formula, space group, system, theory, remark, result, experiment
V3Co4Ge4, Immm, -, PET-OMat-S (machine-learned potential), -, formation energy -0.20 eV atom⁻¹, -
trigonal Hg3S2Te2Zn, P3m1, under biaxial strain of -2.4% in the (0001) plane, SevenNet-l3i5+D3(BJ) (machine-learned potential), -, average volume per atom 27.9 Å³/atom, -
CsUCuSe3, Cmcm, +1.5% biaxial strain in the (100) plane, DFT-LDA, -, computed bandgap energy 0.00 eV, -
tetragonal Al4Ni3Rh, P4/mmm, -, r2SCAN meta-GGA, without LO-TO splitting, ω_max(Γ) 405 cm-1, -
CsErO2, R-3m, -, DFT (PBEsol), -, largest on-site spin moment 2.803 μB, -
hexagonal AsHgSr, P-6m2, -, vdW-DF, -, average volume per atom 29.4 Å³/atom, -
trigonal Cd6S5Te, P31m, -, DFT (PBEsol), -, harmonic mean of the directional hole effective masses 0.283 m_0; GH 16.43 GPa; Hill-averaged Young's modulus 44.99 GPa; second-order elastic constant C11 79.92 GPa; second-order elastic constant C12 48.49 GPa, -
cubic GeIr2Zn, Fm-3m, -, r2SCAN meta-GGA, doubtful, mean carrier speed at the Fermi energy 3.669 10⁵ m/s, -
trigonal Cd2Pb3SnTe6, P3m1, -, DFT (PBEsol), -, electronic DOS in a window of about ±0.4 eV centered on the Fermi energy 0.153 states/eV per atom, -
tetragonal GaO2SSb, P4mm, -, HSE06 hybrid DFT, -, formation energy -1.18 eV atom⁻¹, -
tetragonal CaIn2Po4, I422, -, HSE06 hybrid DFT, -, computed bandgap energy 0.70 eV, -
rhombohedral Ag4Al3La, R-3m, -, vdW-DF-C09, doubtful: it includes the strain energy of another functional's geometry, formation energy -0.20 eV atom⁻¹, -
CaF2-type NiSi2, -, -, r2SCAN meta-GGA, -, "density ρ 4.889 g/cm3; average nearest-neighbor distance 2.331 Å; lattice parameter a 5.384 Å; ⟨dNN⟩ (Ni site, 8-fold coordination) 2.331 Å", "density 4.84 g/cm³ (C1 (CaF2 type)), a = 5.406 Å (cubic)"
tetragonal Ge4HfNi2Ti, P4mm, -, r2SCAN meta-GGA, -, second-order elastic constant C33 192.7 GPa; second-order elastic constant C44 92.09 GPa; νH 0.266; polycrystalline longitudinal elastic wave velocity vl 5.157 km/s; transverse wave speed cT in a polycrystalline solid 2.911 km/s; θD from elastic constants 389.7 K, -
monoclinic Mg2O7Sb2, C2/m, -, r2SCAN meta-GGA, -, formation energy -2.04 eV atom⁻¹, -
trigonal In2Rh2Sn, P-3m1, -, r2SCAN meta-GGA, -, electronic DOS in a window of about ±0.2 eV centered on the Fermi energy 0.410 states/eV per atom; GH 55.11 GPa; Hill-averaged Young's modulus 145.6 GPa; second-order elastic constant C11 205.9 GPa; second-order elastic constant C12 103.0 GPa; second-order elastic constant C13 95.14 GPa, -
CH3N3O2S, P-1, -, DD-r2SCANH, -, computed Eg (direct) 8.301 eV, -
tetragonal Ag3Ti, P4/nmm, -, DFT (PBEsol), -, formation energy -0.04 eV atom⁻¹, -
monoclinic As2B5N3, Cm, under biaxial strain of -1% in the (001) plane, MACE-MPA-0 (machine-learned potential), doubtful: it relaxed to a cell whose proportions differ from the given one's by over 8%, strain energy 1.736 meV per atom; average of the two in-plane principal stresses (tension taken as positive) -3.143 GPa, -
orthorhombic In5PSb4, Cmmm, under 1 GPa pressure, MS-PBEl, -, electronic DOS in a window of about ±0.2 eV centered on the Fermi energy 0.477 states/eV per atom, -
orthorhombic I2Li5N, Immm, -, DFT (PBEsol), -, lowest ω_opt(Γ) (< 0 if imaginary) 59.87 cm-1; mean high-frequency relative permittivity 4.375; direction-averaged n(0) 2.092, -
trigonal N3ScTi2, P-3m1, -, r2SCAN+SOC, -, formation energy -2.04 eV atom⁻¹, -
CoNiCuAl2, P3m1, at 9 GPa, DFT (PBEsol), -, average volume per atom 12.2 Å³/atom, -
FeCo2Al4, I4/mmm, -, r2SCAN meta-GGA, doubtful, formation energy -0.36 eV atom⁻¹, -
hexagonal Cu3Sn, P6_3/mmc, -, SG4, -, electronic DOS in a window of about ±0.2 eV centered on the Fermi energy 0.259 states/eV per atom, -
2H-AgInO2, P6_3/mmc, -, r2SCAN+SOC, -, computed bandgap energy 0.74 eV, AgInO2 (R-3m): band gap 2.0 eV
tetragonal O, P4_2/mnm, under 3 GPa pressure, PBEsol+D3, -, magnetic moment per atom 1.00 μB per atom, -
orthorhombic GeSi8Sn, Imm2, -, r2SCAN meta-GGA, -, average volume per atom 21.6 Å³/atom, -
La2SbSe, R-3m, -, DFT (PBEsol), -, average volume per atom 30.4 Å³/atom, -
TaPd2, Immm, -, RPA@PBEsol, doubtful: it includes the strain energy of another functional's geometry, formation energy -0.51 eV atom⁻¹, -
hexagonal GaNiU, P-62m, -, HSE06 hybrid DFT, doubtful: it relaxed to a cell whose proportions differ from the given one's by over 8%, average volume per atom 17.6 Å³/atom, volume 17.32 Å³/atom (diffraction)
monoclinic C2H8MgN2O4S2, P2_1/c, under 8 GPa pressure, PBEsol+D3(BJ), -, computed bandgap energy 3.70 eV, -